We ran r²SCAN on TiNiZnIn in F-43m and found that its enthalpy of formation is -0.23 eV atom⁻¹. When ordered CdSe₀.₁₂₅S₀.₃₇₅Te₀.₅ in Pm is calculated with MACE-MPA-0 (machine-learned potential), the enthalpy of formation is -0.53 eV atom⁻¹. When the Rh-Co-Ni compound Rh₈CoNi in P2/m is calculated with DFT-LDA (remark: doubtful: it includes the strain energy of another functional's geometry), the enthalpy of formation is 0.04 eV atom⁻¹. When thallium zirconium selenide (Tl₄ZrSe₄) in C2/m is calculated with rev-vdW-DF2, the enthalpy of formation is -0.73 eV atom⁻¹. When barium lead hafnium oxide (BaPbHf₂O₆) in Imm2 is calculated with GGA-PBEsol, the enthalpy of formation is -3.09 eV atom⁻¹. When the Ti-Ga compound Ti₂Ga in Cmcm is calculated with HSE (remark: doubtful: it includes the strain energy of another functional's geometry), the enthalpy of formation is -0.38 eV atom⁻¹. As measured, Ti2Ga (P63/mmc) has a formation enthalpy of -117 kJ/mol (give or take 0.015, by high-temperature direct synthesis calorimetry). We ran MACE-MPA-0 (machine-learned potential) on Ag₄SiSe₄ in Cm and found that its enthalpy of formation is -0.18 eV atom⁻¹. We ran r²SCAN on Ge5Se6 in C2/m (remark: doubtful: it includes the strain energy of another functional's geometry) and found that its enthalpy of formation is -0.14 eV atom⁻¹.